MACE-MPA-0 (machine-learned potential) predicts that tetragonal TiWRu2 (space group P4/mmm) (remark: without LO-TO splitting) has a highest optical phonon frequency at Γ of 271 cm^-1.

PBE0@PBE gives tetragonal Pb2AlNbO6 (space group P4/mmm) ((110) plane strained biaxially by +1.2%) a calculated band-gap energy of 3.10 eV.

PBEsol predicts that hexagonal ScMnSi (space group P-62m) (nonmagnetic calculation) has a cell volume per atom of 14.4 Å³ per atom.

PET-OMAD-S (machine-learned potential) gives WZ aluminum arsenide (lattice parameters set to GaAs values) a K0 of 72 GPa. Experiment gives unstrained AlAs (zincblende, F-43m) a bulk modulus of 77 GPa.

PBE predicts that a sheet of MoO3 (+0.75% biaxial strain in its plane) has a calculated band-gap energy of 1.80 eV.

GW (G₀W₀@PBE) gives zinc-blende InP (space group F-43m) (+1.2% shear strain between [110] and [001]) a calculated direct gap Eg,dir of 0.987 eV. Experimentally, unstrained InP (zincblende, F-43m) has a band gap of 1.34 eV (300 K, direct).

MACE-MPA-0 (machine-learned potential) gives trigonal WTaS3Se (space group P3m1) (remark: doubtful: it includes the strain energy of another functional's geometry) a heat of formation of -0.83 eV atom⁻¹.

PW91 predicts that orthorhombic RbLaCuO3 (space group Imm2) (2 GPa) has a N(E) within ~0.2 eV of EF of 0.165 states/eV per atom.

PBE gives hexagonal InSn2N (space group P63/mmc) a heat of formation of 0.29 eV atom⁻¹.

MACE-MPA-0 (machine-learned potential) predicts that monoclinic Ru3IrO8 (space group C2/m) has a heat of formation of -1.12 eV atom⁻¹.

PET-OMat-S (machine-learned potential) predicts that tetragonal CaNdV2O5 (space group P4/mmm) has a K0 of 129 GPa.

r2SCAN+D3(BJ) predicts that trigonal selenium (remark: doubtful: it relaxed to a cell whose proportions differ from the given one's by over 8%) has a cell volume per atom of 27.0 Å³ per atom. Measurements on Se (P3221) find a volume of 27.10 Å³/atom (diffraction).

PBEsol predicts that Ba2HfZrO6 (space group P4/mmm) (-1.5% uniaxial strain along [110]) has an a-axis lattice constant of 4.144 angstrom, a cell length c of 8.351 angstrom, a ρ_calc of 7.415 g/cm^3, a nearest-neighbor distance averaged over all atoms of 2.238 angstrom, a minimum first-shell distance around Ba of 2.900 angstrom and a maximum first-shell Ba–neighbour separation r_max of 2.961 angstrom.

CHGNet 0.3.0 (machine-learned potential) gives cubic strontium titanate a cell volume per atom of 12.3 Å³ per atom. Measurements on it find a volume of 11.91 Å³/atom (diffraction).

vdW-DF2 gives B1 lead selenide a calculated band-gap energy of 0.81 eV. When it is measured, the band gap is 0.27 eV (halite).

r2SCAN+D3(BJ) gives HfTiSe4 (space group P-3m1) (+3% uniaxial strain along [11-20]) (remark: doubtful: the gap is so narrow that the bands may be crossed or inverted) a calculated band-gap energy of 0.10 eV.

PBEsol gives orthorhombic Fe4CoNi (space group Amm2) (remark: doubtful: it includes the strain energy of another functional's geometry) a heat of formation of 0.04 eV atom⁻¹.

PBEsol predicts that InGaAl2N4 (space group P3m1) (-1% uniaxial strain along [1-100]) has an average transverse strain of 0.256 %.

EAM (force field) predicts that rhombohedral Ni3Fe (space group R-3m) (-1.2% uniaxial deformation along [0001]) has a cell volume per atom of 11.0 Å³ per atom. Experimentally, unstrained Ni3Fe (Pm-3m) has a volume of 11.14 Å³/atom (diffraction).

PBEsol gives CaMn3Te4 (space group P-3m1) (remark: not the ground state) a cell volume per atom of 23.7 Å³ per atom.

MACE-MPA-0 (machine-learned potential) predicts that trigonal silver gallium oxide (space group P3m1) (remark: without LO-TO splitting) has a highest optical phonon frequency at Γ of 713 cm^-1. Measurements on AgGaO2 (3-layer polytype, R-3m) find a highest zone-centre phonon of 674 cm⁻¹ (powder, Raman).

LDA gives orthorhombic HfVO4 (space group Pmc21) a net magnetization of 0.14 μB per atom.

r2SCAN+rVV10 predicts that monoclinic SnMoTe4 (space group P2/m) has a cell volume per atom of 29.0 Å³ per atom.

r2SCAN+D3(BJ)-ATM predicts that monoclinic Ta2W2S5Te3 (space group Cm) (remark: doubtful) has a N(E) within ~0.4 eV of EF of 0.418 states/eV per atom.

MACE-MPA-0 (machine-learned potential) gives SnC (space group P3m1) an energy relative to the P63mc phase of -0.29 meV/atom.

PET-OMat-S (machine-learned potential) predicts that niccolite (nickel arsenide) (7.5 GPa) has a softest optical mode frequency at q = 0 (negative if unstable) of 143.8 cm^-1.

PBE+D3(BJ) predicts that rhombohedral Sb (space group R-3m) (at 1.5 GPa) (remark: without LO-TO splitting) has a highest optical phonon frequency at Γ of 138 cm^-1. As measured, Sb (rhombohedral beta-phase (grey arsenic type), R-3m) at ambient pressure has a highest zone-centre phonon of 149.2 cm⁻¹ (Raman spectroscopy).

LDA predicts that Pb2ZrSnO6 (space group P4/mmm) has a cell volume per atom of 13.7 Å³ per atom.

PBEsol gives spinel MgTi2O4 a N(E) within ~0.4 eV of EF of 0.570 states/eV per atom, a spin polarization near the Fermi level of 6.70 % and a maximum atom-resolved spin moment of 0.127 μB.

PBE+D3(BJ) gives monoclinic GaSb3SeTe5 (space group Pm) a cell volume per atom of 29.2 Å³ per atom.

PBE predicts that Li2PbNb2O7 (space group I4/mmm) has a hole effective mass (harmonic mean over directions) of 1.092 m_0.

PET-OMAD-S (machine-learned potential) predicts that β-Y2Si2O7 (space group C2/m) has a cell volume per atom of 13.0 Å³ per atom. Experimentally, it has a volume of 12.91 Å³/atom (100 K, diffraction).